DFT results

Within r2SCAN+rVV10, Mo0.5W0.5S2 on MoS2 is found to have an E<sub>b</sub> of 17.8 meV/Å², an interlayer separation of 3.40 Å and an interface dipole of -0.00331 eV.
Within r2SCAN+rVV10 with HSE06 band edges, a Pd (111) coating on In<sub>2</sub>O<sub>3</sub> (110) (bixbyite type) is found to have a Schottky barrier Φ<sub>n</sub> of 0.252 eV.
CrB-type NiB (111)/B1 LiF (100) was studied in r2SCAN+rVV10 (remark: this method failed a lab check: work of separation), where its work of separation equals 0.350 J m-2.
orthorhombic VB (010)/cubic ZrN (100) was studied in r2SCAN+rVV10, where its work of separation equals 2.77 J m-2, its d<sub>min</sub> (film–substrate) equals 2.06 Å and its work function of VB minus that of ZrN equals 2.15 eV.
hexagonal Hf (0001) on monoclinic CaGa<sub>4</sub>O<sub>7</sub> (100) was studied in r2SCAN+rVV10 with HSE06 band edges (remark: this method failed a lab check: a barrier's change between two metals on one substrate), where its Schottky barrier Φ<sub>n</sub> equals 0.0391 eV and its Schottky barrier Φ<sub>p</sub> equals 4.45 eV.
Within r²SCAN, the a-Y<sub>0.6</sub>P<sub>0.4</sub>O<sub>1.9</sub>/4H-SiC insulator-semiconductor interface (remark: a learned potential made the glass) is found to have a dielectric film density of 3.87 g/cm^3 and an electronic contribution to the insulator's dielectric constant of 2.96.
Within r²SCAN, Ti<sub>6</sub>InSb [Pm-3, No. 200] is found to have a largest local moment of 0.82 μ_B, a magnetic polarization J of 0.56 T, a magnitude of the spin polarization at the Fermi level of 4 % and an energy of the lowest non-ferromagnetic order relative to the ferromagnetic state of 10 meV per magnetic atom.
tetragonal ZnGa<sub>2</sub>S<sub>4</sub> (100)/hexagonal GaN (11-20) was studied in r2SCAN+rVV10, where its work of separation equals 0.612 J m-2, its d<sub>min</sub> (film–substrate) equals 2.02 Å and its interface dipole equals 1.35 eV.
Within r2SCAN+rVV10, a Nb (110) coating on HfO<sub>2</sub> (101) (tetragonal zirconia type) (remark: this method failed a lab check: a work of adhesion's change between two substrates) is found to have a work of separation of 2.03 J m-2, a W<sub>adh</sub> (upper limit 2 × metal surface energy) of 2.03 J m-2 and an equilibrium wetting angle θ<sub>eq</sub> of 100 °.
Within r2SCAN+rVV10 with HSE06 band edges, Cmcm InPO4(011) on F-43m BN(110) is found to have a band offset VBM(InPO<sub>4</sub>) − VBM(BN) of -0.938 eV and a band offset CBM(InPO<sub>4</sub>) − CBM(BN) of -2.20 eV.
tetragonal BaSrTi<sub>2</sub>O<sub>6</sub> (100) [perovskite (110)]/cubic La<sub>2</sub>Hf<sub>2</sub>O<sub>7</sub> (110) was studied in r2SCAN+rVV10, where its work of separation equals 0.813 J m-2, its d<sub>min</sub> (film–substrate) equals 1.91 Å and its interface dipole equals 1.09 eV.
In experiments on VPd2 (Immm), the volume is 14.18 Å³/atom (diffraction). Within r²SCAN, VPd<sub>2</sub> [Immm, No. 71] is found to have a mean atomic volume of 14.5 Å³/atom.
Within r²SCAN, GaAs (110) covered by Al is found to have an interface energy of 0.567 J m-2.
Within r2SCAN+rVV10 with HSE06 band edges, 3C-Ag (110) on orthorhombic perovskite CaMnO<sub>3</sub> (100) (remark: this method failed a lab check: a barrier's change between two metals on one substrate) is found to have a Schottky barrier Φ<sub>n</sub> of 0.173 eV and a Schottky barrier Φ<sub>p</sub> of 1.74 eV.
Within r2SCAN+rVV10 with HSE06 band edges, hexagonal Hf<sub>5</sub>Si<sub>3</sub> (10-10) on hexagonal GaN (11-20) (remark: this method failed a lab check: a barrier's change between two metals on one substrate) is found to have a Schottky barrier Φ<sub>n</sub> of 1.02 eV and a Schottky barrier Φ<sub>p</sub> of 2.18 eV.
Within r2SCAN+rVV10, Fm-3m Au(111) on Fdd2 Au2O3(010) (remark: this method failed a lab check: work of separation) is found to have a work of separation of 1.97 J m-2.